Simulation summary

Task: estimate the vdW-DF2 result for orthorhombic Th<sub>2</sub>S<sub>3</sub> [Pnma].
Answer: V/N 25.6 Å³/atom
When Th2S3 (Pnma) is measured, the volume is 23.61 Å³/atom (diffraction).

Q: What does revTPSS give for ThSi [Pnma]?
A: The V/N is 23.7 Å³/atom.
When it is measured, the volume is 24.08 Å³/atom (diffraction).

Q: What does revTPSS give for wurtzite BeO [P63mc]?
A: The V/N is 7.0 Å³/atom.
Measurements on it find a volume of 6.90 Å³/atom (diffraction).

Q: What does AFQMC give for beta-SiC (geometry optimized with r2SCAN) (remark: in a supercell of 8 atoms, carried to the infinite crystal by the RPA)?
A: The V/N is 10.4 Å³/atom.
Experiment gives it a volume of 10.35 Å³/atom (diffraction).

Task: estimate the BEEF-vdW result for Sn4As3 [R-3m].
Answer: V/N 27.3 Å³/atom
Experiment gives it a volume of 24.76 Å³/atom (diffraction).

Task: estimate the B3LYP result for Zn3As2 [P42/nmc].
Answer: V/N 22.1 Å³/atom
In the lab, it shows a volume of 20.33 Å³/atom (diffraction).

Task: estimate the optB88-vdW result for monoclinic ZrS<sub>3</sub> [P2<sub>1</sub>/m].
Answer: V/N 21.2 Å³/atom

Q: What does vdW-DF2 give for B19 TiPt?
A: The V/N is 16.9 Å³/atom.
As measured, TiPt (Pm-3m) has a volume of 16.26 Å³/atom (diffraction).